Computed values

1. GaNbO$_4$ (space group C2/m), +4.5% biaxial strain in (001), no Poisson relaxation: DFT (r2SCAN) (remark: doubtful) average electron effective mass 2.18 m₀
2. C$_{16}$H$_{10}$HgN$_4$O$_2$ (space group P$\bar{1}$), under 3 GPa pressure: rVV10 average electron effective mass 0.69 m₀
3. Pd$_2$Al$_3$ (space group P6$_3$/mmc): MS0 DOS within ~0.2 eV of E$_F$ 0.401 states/eV per atom
4. ZrTaSn2S8 (space group P2/m): r2SCAN+D3(BJ) unit-cell parameter a 8.678 Å, b lattice parameter 3.583 Å, cell parameter along the c axis 8.728 Å, D$_{calc}$ 4.709 g/cm3, average distance from each atom to its closest neighbor 2.513 Å, lattice parameter β (conventional cell) 95.46 °
5. Cu2ZnSiS4 (space group Pc), -1.5% biaxial strain in the (001) plane: DFT (r2SCAN) volume 17.6 Å³/atom; vs measured: unstrained Cu2ZnSiS4 (Pmn21): volume = 18.26 Å³/atom (296 K, diffraction)
6. AuAlSe$_2$ (space group R3m): DFT (r2SCAN) D$_{calc}$ 6.141 g/cm3, average distance from each atom to its closest neighbor 2.438 Å, unit-cell parameter a 4.225 Å, cell parameter along the c axis 20.04 Å, Au-site bond length averaged over the 4 nearest neighbours 2.646 Å
7. LaCu$_6$As$_2$ (space group P4/mmm): PET-OMAD-S (machine-learned potential) wavenumber of the lowest-lying optical phonon at the Brillouin zone centre (negative if imaginary) 54.12 cm⁻¹
8. Li2CdSiS2Se2 (space group Cc), +0.75% biaxial strain in the (001) plane: CHGNet 0.3.0 (machine-learned potential) volume 23.3 Å³/atom
9. Fe$_2$IrZn (space group Cmmm), spin spiral, turn angle 120°: hybrid DFT (HSE06) theoretical band gap 0.00 eV
10. Ni$_4$AgCuAl$_2$ (space group R$\bar{3}$m): DFT (PBEsol) heat of formation -0.29 eV atom⁻¹
11. AgCu2Al4 (space group R-3m): hybrid DFT (HSE06) theoretical band gap 0.00 eV
12. orthorhombic I: r2SCANh theoretical minimum direct band gap 1.856 eV; vs measured: band gap = 1.3 eV
13. MoHf$_2$Se$_3$Te$_3$ (space group P3m1): DFT (r2SCAN) (remark: doubtful: it includes the strain energy of another functional's geometry) heat of formation -0.96 eV atom⁻¹
14. MoSn$_3$S$_7$Te (space group P3m1): MS2 (remark: doubtful: it includes the strain energy of another functional's geometry) heat of formation -0.38 eV atom⁻¹
15. CdO (space group Fm-3m): r2SCAN+D4 (remark: doubtful: the gap is so narrow that the bands may be crossed or inverted) theoretical band gap 0.04 eV; vs measured: optical gap = 2.1 eV (mostly optical data, may exceed electronic gap)
16. FeCo2Cd (space group P4/mmm): DFT (r2SCAN) volume 13.4 Å³/atom
17. Hf$_4$PtSe$_5$Te$_5$ (space group P3m1): PET-MAD-S 1.6 (machine-learned potential) (remark: doubtful: it includes the strain energy of another functional's geometry) heat of formation -1.10 eV atom⁻¹
18. LiGa$_3$ (space group Cmmm): r2SCAN-L (remark: doubtful: it includes the strain energy of another functional's geometry) heat of formation -0.10 eV atom⁻¹
19. Nb5MoRu4 (space group P4/mmm): DFT-LDA DOS within ~0.2 eV of E$_F$ 1.131 states/eV per atom
20. YOs2GeP (space group I4mm): MACE-MPA-0 (machine-learned potential) wavenumber of the lowest-lying optical phonon at the Brillouin zone centre (negative if imaginary) 77.50 cm⁻¹
21. In$_5$SbS$_9$ (space group P31m): DFT-LDA theoretical minimum direct band gap 1.093 eV
22. Mg6S2Se3Te (space group Pm): DFT-LDA hole eff. mass (directional harmonic avg.) 0.596 m₀
23. Sc$_6$TeSe (space group Amm2), +3% (001) biaxial strain: hybrid DFT (HSE06) theoretical band gap 0.00 eV
24. K2Ba2SbBi (space group P4mm): rSCAN (remark: doubtful: it includes the strain energy of another functional's geometry) heat of formation -0.82 eV atom⁻¹